Task: estimate the PET-OMat-S (machine-learned potential) result for kyawthuite (BiSbO4) [C2/c] (+2% biaxial strain in the (001) plane, other dimensions held).
Answer: energy relative to the unstrained structure 8.464 meV atom⁻¹ and mean in-plane stress σ∥ (positive = tensile) 4.616 GPa

Task: estimate the rev-vdW-DF2 result for SnSi2O6 [C2] (-2% [001] uniaxial strain).
Answer: average electron effective mass 0.55 m₀

Q: What does DFT (PBEsol) give for Pb2Hg4S3Te3 [P3m1]?
A: The calculated band gap is 0.00 eV.

Task: estimate the DFT (LDA) result for B2 ScRu [Pm-3m] (+1% biaxial strain in the (111) plane).
Answer: mean atomic volume 15.6 Å^3/atom
When unstrained ScRu (Pm-3m) is measured, the volume is 16.43 Å³/atom (diffraction).

Q: What does DFT (LDA) give for Au4PbSiP2Sb2 [Amm2] (remark: doubtful: it includes the strain energy of another functional's geometry)?
A: The E_form is 0.19 eV/atom.

Task: estimate the LAK result for Au2AgSn [P-6m2] (+2% biaxial strain in the (0001) plane).
Answer: D(E) averaged from about 0.2 eV below to about 0.2 eV above EF 0.438 states/eV per atom

Task: estimate the HSE06@PBE result for GaAl2Sb3 [P3m1] (+2.4% uniaxial strain along [0001], other dimensions held).
Answer: calculated band gap 0.84 eV

Task: estimate the HSE03 result for Ge3SeTe2 [C2/m] (at 2 GPa).
Answer: calculated minimum vertical band gap 0.299 eV

Task: estimate the PBE+D3(BJ) result for CuGaI4 [P2/m].
Answer: mean atomic volume 30.3 Å^3/atom
Experiment gives CuGaI4 (I-4) a volume of 35.91 Å³/atom (diffraction).

Task: estimate the DFT (PBEsol) result for GeSi2 [P3m1] (-3% [0001] uniaxial strain) (remark: without LO-TO splitting).
Answer: highest optical phonon frequency at Γ 496 cm^-1

Q: What does DFT (PBEsol) give for MgCdHgSe3 [P3m1]?
A: The G_VRH is 14.74 GPa, the modulus of elasticity (Hill average) is 40.28 GPa, the stiffness matrix element C11 is 76.05 GPa, the stiffness matrix element C12 is 41.17 GPa and the stiffness matrix element C13 is 35.21 GPa.

Q: What does SevenNet-0 (machine-learned potential) give for BaPbSn2O6 [P4/mmm]?
A: The G_VRH is 78.02 GPa, the modulus of elasticity (Hill average) is 198.1 GPa, the stiffness matrix element C11 is 257.1 GPa, the stiffness matrix element C12 is 88.59 GPa, the stiffness matrix element C13 is 84.27 GPa and the stiffness matrix element C33 is 259.1 GPa.

Task: estimate the DFT (PBE) result for LaYSc2O6 [P-3m1] (+1% isotropic strain within the (10-10) plane).
Answer: unit cell dimension c 12.52 Å, density ρ 4.685 g/cm^3, average nearest-neighbour interatomic distance 2.135 Å, minimum first-shell distance around La 2.403 Å, maximum distance from La to its first-shell neighbors 2.413 Å and strain perpendicular to the (10-10) plane -0.971 %

Q: What does HSE06@PBE give for ordered Mg0.5Zn0.5O [P3m1] (+0.5% isotropic strain within the (0001) plane)?
A: The calculated band gap is 3.58 eV.
Measurements on Mg0.5Zn0.5O (alloy) find a band gap of 4.5 eV (film, metastable solid solution).

Q: What does DFT (PBE) give for CoPd3 [Pm-3m]?
A: The spin polarisation of the electronic states near the Fermi level is -68.79 %, the G_VRH is 65.27 GPa, the modulus of elasticity (Hill average) is 173.7 GPa, the stiffness matrix element C11 is 222.0 GPa, the stiffness matrix element C12 is 145.6 GPa and the stiffness matrix element C44 is 93.45 GPa.

Q: What does DFT (r2SCAN) give for CdHg2ZnTe4 [Pmm2]?
A: The mean atomic volume is 33.6 Å^3/atom.